First-principles data

Experimentally, K (Im-3m) has a volume of 75.62 Å³/atom (diffraction). According to PBE+D3(BJ), bcc K has a volume of 69.0 Å³ per atom.

According to MACE-MPA-0 (machine-learned potential), tetragonal RhIrAl2 (space group P4/mmm) has a shear modulus (Hill average) of 108.1 GPa, a Young's modulus (Hill average) of 280.5 GPa, an elastic constant C11 of 352.4 GPa, an elastic constant C12 of 169.0 GPa, an elastic constant C13 of 175.0 GPa and an elastic constant C33 of 332.3 GPa.

At the PET-OMAD-S (machine-learned potential) level, rock-salt SrO (space group Fm-3m) (+2.25% biaxial strain in the (001) plane) shows an energy relative to the unstrained cell of 9.590 meV/atom and a mean in-plane stress, positive in tension of 3.839 GPa.

According to SevenNet-l3i5 (machine-learned potential), ceria (CeO2) ((001) plane strained biaxially by -1.5%) has an energy relative to the unstrained cell of 6.961 meV/atom and a mean in-plane stress, positive in tension of -5.554 GPa.

According to AM05, hexagonal close-packed La has a density of states within about 0.2 eV of the Fermi level of 1.836 states/eV per atom and a mean Fermi velocity of 3.345 10⁵ m/s.

Experimentally, Be (P63/mmc) has a shear modulus of 145 GPa (polycrystal, high-purity block, ultrasonic), a Young's modulus of 303 GPa (fiber), a C11 of 292.3 GPa (hcp, single crystal), a C12 of 26.8 GPa (single crystal, 300 K), a C13 of 14 GPa (single crystal, 300 K) and a C33 of 336.4 GPa (hcp, single crystal, 298 K). At the PET-OMAD-S (machine-learned potential) level, hexagonal Be (space group P6_3/mmc) shows a shear modulus (Hill average) of 133.7 GPa, a Young's modulus (Hill average) of 292.1 GPa, an elastic constant C11 of 280.2 GPa, an elastic constant C12 of 39.34 GPa, an elastic constant C13 of 32.05 GPa and an elastic constant C33 of 308.3 GPa.

At the PET-OMat-S (machine-learned potential) level, tetragonal RhPtNiAl3 (space group P4mm) shows a lowest optical phonon at the zone centre (negative if imaginary) of 74.66 cm⁻¹.

In experiments on unstrained Cu (Fm-3m), the volume is 11.81 Å³/atom (diffraction). At the GFN1-xTB (tight binding) level, cubic Cu (space group Fm-3m) ((001) plane strained biaxially by +1.6%) shows a volume of 14.1 Å³ per atom.

In the lab, Li (Im-3m) shows a plasma energy of 6.4 eV (by fitting optical data) and a plasma energy of 6.4 eV (Drude fit to optical data). According to DFT-PBEsol, hexagonal close-packed Li has a density of states within about 0.4 eV of the Fermi level of 0.469 states/eV per atom, a Drude plasma energy (mean over directions) of 6.497 eV, a Drude plasma energy (in the basal plane) of 6.407 eV, a Drude plasma energy (along c) of 6.674 eV, a resistivity times mean free path, ρλ (mean over directions) of 9.664 10⁻¹⁶ Ω m² and a resistivity times mean free path, ρλ (in the basal plane) of 9.844 10⁻¹⁶ Ω m².

At the DFT-PBEsol level, CuAu-ordered InGaP2 (space group P-4m2) (+1.5% biaxial strain in the (001) plane) shows a transverse speed of sound in a polycrystal of 2.986 km/s and an elastic Debye temperature of 348.0 K.

At the r2SCAN+D3(BJ)-ATM level, rhombohedral Hf2CN (space group R3m) shows a density of states within about 0.2 eV of the Fermi level of 0.299 states/eV per atom and a mean Fermi velocity of 5.546 10⁵ m/s.

Experiment gives GaSb (F-43m) a = 6.12 Å (zincblende, 293 K) and a density of 5.62 g/cm³ (zincblende). At the DFT-PBEsol level, zincblende GaSb (space group F-43m) shows a lattice constant a of 6.113 Å, a density of 5.568 g/cm³, a mean distance to the nearest neighbour of 2.647 Å and a mean distance from Sb to its 4 nearest neighbours of 2.647 Å.

According to GFN1-xTB (tight binding), graphite (C) (space group P6_3/mmc) ((0001) plane strained biaxially by +2.4%) has an energy relative to the unstrained cell of 43.02 meV/atom and a mean in-plane stress, positive in tension of 31.73 GPa.

At the DFT-r2SCAN level, rocksalt YSe (space group Fm-3m) shows a resistivity at 300 K of 44.1 μΩ cm.

At the HSE03 level, cubic TiPdSi (space group F-43m) (same cell size and shape as HfPdSi) shows a calculated band gap of 0.85 eV.

At the DFT-r2SCAN level, rhombohedral ordered AlAs0.5P0.5 (space group R-3m) shows a volume of 17.1 Å³ per atom.